Simulation summary

triclinic Ga2TeSe2 (space group #1), +2.4% biaxial strain in the (001) plane by SevenNet-l3i5+D3(BJ) (machine-learned potential) => volume per atom 27.8 A^3/atom [lab value: unstrained Ga2TeSe2 (I41md): volume 28.26 Å³/atom (diffraction)]
AlB2-type manganese diboride (space group #191) by MS-PBEl (remark: not the ground state) => mean density of states in a window of roughly ±0.2 eV centred on E_F 0.301 states/eV per atom, average band velocity magnitude at E_F 5.039 10⁵ m/s, spin polarization P close to the Fermi level 8.19 %, largest atomic spin magnetic moment 1.963 Bohr magnetons [lab value: ordered moment 2.6 μB (for Mn, by neutron diffraction)]
monoclinic Mg2Hg2Se3S (space group #6) by MVS => strong-absorption onset (α = 10 μm⁻¹) 3.014 eV, reflectivity at 589 nm 19.70 %, n(589 nm) 2.589, extinction coefficient at 589 nm 0.130, n(193 nm) 2.437, extinction coefficient at 193 nm 1.350
Ni3S2 (space group Cmcm) by DFT (r2SCAN) => volume per atom 12.0 A^3/atom [lab value: Ni3S2 (R32): volume 13.60 Å³/atom (diffraction)]